Simulation summary

compound	space group	case	theory	volume [Å³/atom]	experiment
CdZn$_5$S$_3$Te$_3$	P3m1	-	r²SCAN	25	-
La$_4$TeSe$_3$At$_4$	Cm	-	r2SCAN+D3(BJ)	40	-
Ca-Mg-Pd-Pt compound Ca$_2$Mg$_4$Pd$_3$Pt	Amm2	-	PBEsol	20	-
Sc2TaNbGe2	P-4m2	-	r²SCAN	19	-
Fe3Ge	Pm-3m	-3% uniaxial strain along [111]	r²SCAN	12	unstrained Fe3Ge (P63/mmc): volume 12.21 Å³/atom (diffraction)
Zr2Pt2Se7Te	P3m1	+1% uniaxial strain along [1-100]	HSE06+D3(BJ)	22	-
silver bismuth sulfide (Ag$_3$BiS$_4$)	I-42m	-	rev-vdW-DF2	25	-
NaH$_2$SI	Pmma	-	PET-OMat-S (machine-learned potential)	25	-